Computed values

Task: estimate the r²SCAN result for trigonal AgAsTeO6 (P-31c, #163).
Answer: tellurium electric field gradient (Vzz) 5.19 ×10²¹ V/m², tellurium electric field gradient (EFG) asymmetry parameter 0.00, oxygen electric field gradient (Vzz) -12.3 ×10²¹ V/m², oxygen electric field gradient (EFG) asymmetry parameter 0.84, magnitude of the O quadrupole coupling constant 7.62 MHz and highest pure quadrupole resonance frequency of oxygen 2.07 MHz

Q: What does r²SCAN give for orthorhombic Sc3MnB7 (Cmcm, #63)?
A: The manganese electric field gradient (Vzz) is 4.76 ×10²¹ V/m², the manganese electric field gradient (EFG) asymmetry parameter is 0.07, the magnitude of the Mn quadrupole coupling constant is 38.0 MHz and the highest pure quadrupole resonance frequency of manganese is 11.4 MHz.

Q: What does r2SCAN+rVV10 give for K2Ta3Cl9 (C2/m)?
A: The elastic constant C44 is -0.1 GPa, the elastic constant C55 is 9.4 GPa, the elastic constant C66 is 6.3 GPa, the elastic constant C15 is 2.6 GPa, the elastic constant C25 is -1.6 GPa and the elastic constant C35 is 1.3 GPa.

Task: estimate the r2SCAN+rVV10 result for monoclinic C3H16As2N2O8 (C2/c, #15).
Answer: effective mass of electrons 0.83 m_e

Task: estimate the r²SCAN result for triclinic Pd5Cu2Ag2 (P-1, #2).
Answer: ε1 at 633 nm -8.7 and imaginary permittivity ε″ at 633 nm 18

Q: What does r²SCAN give for hexagonal Re6CoPd (P-6m2, #187)?
A: The average interband ε₂ between 800 and 2500 nm is 51.

Task: estimate the r²SCAN result for orthorhombic BaCu3Ga2 (Cmcm, #63).
Answer: g(EF) 0.44 per eV per atom

Q: What does HSE06 give for RaBe2N2 (I4/mcm)?
A: The computed minimum direct energy gap is 1.81 eV, the computed fundamental gap including spin–orbit effects is 1.59 eV and the computed lowest direct bandgap including spin-orbit interaction is 1.59 eV.

Task: estimate the r²SCAN result for monoclinic Y2IrGa (P21/m, #11) (remark: metallic, and in good metals electrons carry most of the heat).
Answer: κe (Wiedemann–Franz, 300 K) 10 W/(m K), K/μ 4.05, vl 3.77 km s⁻¹, shear sound velocity 1.63 km s⁻¹, average elastic wave velocity vm 1.84 km s⁻¹, Debye temp. 194 K and minimum lattice thermal conductivity κ_min 0.49 W/(m K)

Task: estimate the r²SCAN result for Sc2GaGe2 (P4/mbm).
Answer: g(EF) 0.46 per eV per atom

Q: What does r2SCAN+SOC give for trigonal K2TiF6 (P-3m1, #164)?
A: The energy separation of the spin-split valence bands is 0.00 meV, the coefficient α of the SOC-induced valence-band spin splitting is 0.00 eV Å, the conduction band spin-splitting energy is 0.00 meV and the linear spin-splitting coefficient of the conduction band is 0.00 eV Å.

Q: What does r2SCAN+U give for tetragonal CsRa2Cr2F11 (I4/mmm, #139)?
A: The effective mass of electrons is 6.10 m_e.

Q: What does r²SCAN give for rhombohedral BaAu3Si (R3m, #160)?
A: The bulk resistivity times mean free path along the axis where the product is largest is 20.0 ×10⁻¹⁶ Ω m².

Q: What does HSE06 give for monoclinic BaSrH2F6 (C2/c, #15)?
A: The computed minimum direct energy gap is 9.14 eV and the computed fundamental gap including spin–orbit effects is 9.12 eV.

Q: What does r²SCAN give for Ca8Ga2Ge (C2/m)?
A: The elastic constant C11 is 44.0 GPa, the elastic constant C12 is 18.0 GPa, the elastic constant C13 is 14.4 GPa, the elastic constant C22 is 62.2 GPa, the elastic constant C23 is 19.8 GPa and the elastic constant C33 is 51.5 GPa.

Q: What does r2SCAN+SOC give for Ag2GeS3 (Cmc21)?
A: The SOC-corrected r2SCAN band gap is 0.92 eV.
When Ag2GeS3 (Cmc21) is measured, the optical gap is 2.04 eV (extrapolated as for an indirect gap, at an unstated temperature, by diffuse reflectance, on a polycrystalline sample).

Q: What does r²SCAN give for orthorhombic TaRu (Cmmm, #65)?
A: The reflection dip wavelength λ_dip is 500 nm and the reflectance R(λ_dip) is 52 %.

Task: estimate the r²SCAN result for cubic ordered In0.125Ga0.875As (F-43m, #216).
Answer: shear elastic modulus 44.0 GPa, elastic modulus (E) 109 GPa, Poisson ratio (ν) 0.24, theoretical density 5.32 g/cm³, bulk modulus 69.8 GPa and universal anisotropy 0.43

Q: What does r²SCAN give for RbBC4N4 (I41/a)?
A: The electron effective mass mn* (density of states) is 18 m_e, the effective density of states for electrons at T = 300 K is 1.9e+21 cm⁻³, the energy offset of the second conduction band from the first is 0.00 eV, the effective hole mass is 13 m_e, the hole density-of-states effective mass is 16 m_e and the effective density of states at the valence band edge at 300 K is 1.6e+21 cm⁻³.

Q: What does r2SCAN shifted to the HSE06 gap give for monoclinic Yb(IO3)3 (P21/c, #14)?
A: The index of refraction along b at a wavelength of 589 nm is 1.84, the refractive index n for 589 nm light polarised at 11° to the c axis is 1.86 and the n (λ = 589 nm, E at 36° to a) is 1.92.

Task: estimate the HSE06 result for monoclinic Th2CBr3 (C2/m, #12).
Answer: computed band gap 0.3 eV

Q: What does r²SCAN give for monoclinic Ba8Sn2Sb (C2/m, #12)?
A: The volume per atom is 48 Å^3/atom.

Task: estimate the r2SCAN+rVV10 result for orthorhombic CsTl4Sb2 (Cmmm, #65).
Answer: free-carrier plasma frequency 2.89 eV, Fermi velocity vF (rms) 6.16 ×10⁵ m/s, ρ·λ 38.6 ×10⁻¹⁶ Ω m², minimum plasma frequency 2.50 eV, maximum plasma frequency 3.14 eV and ρλ product along the best axis 33.5 ×10⁻¹⁶ Ω m²

Q: What does r²SCAN give for orthorhombic Rb2Bi(IO3)5 (Aem2, #39)?
A: The volume per atom is 18 Å^3/atom.
Measurements on Rb2Bi(IO3)5 (Aem2) find a volume of 17.37 Å³/atom (298 K, diffraction).

Q: What does r²SCAN give for tetragonal Ba2Cu4InGe3 (P-4m2, #115)?
A: The reflectivity (450 nm) is 35 %, the reflectivity (550 nm) is 47 %, the reflectivity (633 nm) is 56 % and the reflectivity (650 nm) is 56 %.

Q: What does r²SCAN give for trigonal Pt2Ga3 (P-3m1, #164)?
A: The shortest Pt–Ga bond length is 2.51 Å.

Q: What does r²SCAN give for tetragonal Ta3MoMn2 (P4/mmm, #123)?
A: The average interband ε₂ between 800 and 2500 nm is 27.

Q: What does r²SCAN give for tetragonal Cs2MgF4 (I4/mmm, #139)?
A: The bulk modulus is 36.9 GPa.

Task: estimate the r²SCAN result for monoclinic Sr2BiInO6 (P21/c, #14).
Answer: computed minimum direct energy gap 1.58 eV and computed fundamental gap including spin–orbit effects 1.53 eV

Q: What does r²SCAN give for tetragonal LiPaN2 (I41/amd, #141)?
A: The computed minimum direct energy gap is 2.03 eV and the computed fundamental gap including spin–orbit effects is 1.52 eV.

Task: estimate the r²SCAN result for orthorhombic La2Co3 (Immm, #71).
Answer: 5d-projected local density of states at the Fermi level per eV per lanthanum atom 0.47, 4f-projected local density of states at the Fermi level per eV per lanthanum atom 0.061 and 3d-projected local density of states at the Fermi level per eV per cobalt atom 0.44

Task: estimate the r²SCAN result for hexagonal SrAgAu (P-6m2, #187).
Answer: volume per atom 26 Å^3/atom